First-principles data

Compound, Symmetry, Theory, Result, experiment
BaYTiN3, C2/c, HSEsol, "electronic permittivity 7.16; lowest optical vibration at Γ 64 cm⁻¹; highest vibration at Γ, with the longitudinal shift 835 cm⁻¹", -
LiAlF4 (lithium aluminum fluoride), P2_1/c, r²SCAN, electronic permittivity 1.98, -
HfSiO4, P6_422, PBE0, "electronic permittivity 2.36; lowest optical vibration at Γ 19 cm⁻¹; highest vibration at Γ, with the longitudinal shift 1126 cm⁻¹", HfSiO4 (phase not stated): electronic permittivity = 3.8
ordered Ga0.5Al0.5N, P3m1, B3LYP, "electronic permittivity 4.58; lowest optical vibration at Γ 197 cm⁻¹; highest vibration at Γ, with the longitudinal shift 833 cm⁻¹", "Ga0.5Al0.5N (alloy, P63mc): electronic permittivity = 4.4 (film, in the basal plane, infrared ellipsometry)"
TiNbVO6 (titanium niobium vanadium oxide), C2/m, "HSE06, on the structure from r²SCAN", electronic permittivity 4.86, -
wolframite-type FeVO4, P2/c, "HSE06, on the structure from r²SCAN+U", electronic permittivity 7.09, -
AlBO3, P6322, r²SCAN, "electronic permittivity 3.10; lowest optical vibration at Γ 267 cm⁻¹; highest vibration at Γ, with the longitudinal shift 1448 cm⁻¹", -
In4Ge4Si4AsP3, Cm, r²SCAN, electronic permittivity 12.13, -
TaOBr3, P21/m, r²SCAN, "electronic permittivity 3.32; lowest optical vibration at Γ 15 cm⁻¹; highest vibration at Γ, with the longitudinal shift 749 cm⁻¹; mean frequency of the polar vibrations 56 cm⁻¹", -
BeSiP2, Pca2_1, r²SCAN, "electronic permittivity 8.78; lowest optical vibration at Γ 110 cm⁻¹; highest vibration at Γ, with the longitudinal shift 613 cm⁻¹; mean frequency of the polar vibrations 462 cm⁻¹", -
LiGaTi2O6 (lithium gallium titanium oxide), Cm, r²SCAN, "electronic permittivity 4.89; lowest optical vibration at Γ 91 cm⁻¹; highest vibration at Γ, with the longitudinal shift 844 cm⁻¹; lowest polar vibration 91 cm⁻¹; static birefringence 4.74", -
KMgAsO4, P6_3, r²SCAN, "electronic permittivity 2.42; lowest optical vibration at Γ 41 cm⁻¹; highest vibration at Γ, with the longitudinal shift 934 cm⁻¹; mean frequency of the polar vibrations 70 cm⁻¹", -
SrSn3S4 (strontium tin sulfide), R3, r²SCANh, "electronic permittivity 7.49; lowest optical vibration at Γ 59 cm⁻¹; highest vibration at Γ, with the longitudinal shift 305 cm⁻¹", -
CsHgScTeSe2, Cmcm, HSEsol, "electronic permittivity 6.35; lowest optical vibration at Γ 20 cm⁻¹; highest vibration at Γ, with the longitudinal shift 256 cm⁻¹", -
SrB2O4, Pccn, r²SCAN0, "electronic permittivity 2.59; lowest optical vibration at Γ 50 cm⁻¹; highest vibration at Γ, with the longitudinal shift 1471 cm⁻¹", -
ordered Sc0.25Al0.75N, Amm2, r²SCAN, "electronic permittivity 4.92; lowest optical vibration at Γ 182 cm⁻¹; highest vibration at Γ, with the longitudinal shift 852 cm⁻¹; mean frequency of the polar vibrations 604 cm⁻¹", -
YAlN2 (yttrium aluminum nitride), P3_121, r²SCAN, "electronic permittivity 5.62; lowest optical vibration at Γ 100 cm⁻¹; highest vibration at Γ, with the longitudinal shift 890 cm⁻¹; mean frequency of the polar vibrations 202 cm⁻¹", -
LaZrTaO6 (lanthanum zirconium tantalum oxide), P312, PBE0, "electronic permittivity 3.89; lowest optical vibration at Γ 79 cm⁻¹; highest vibration at Γ, with the longitudinal shift 752 cm⁻¹", -
pseudowollastonite (CaSiO3), C2/c, PBE0, "electronic permittivity 2.61; lowest optical vibration at Γ 66 cm⁻¹; highest vibration at Γ, with the longitudinal shift 1178 cm⁻¹", -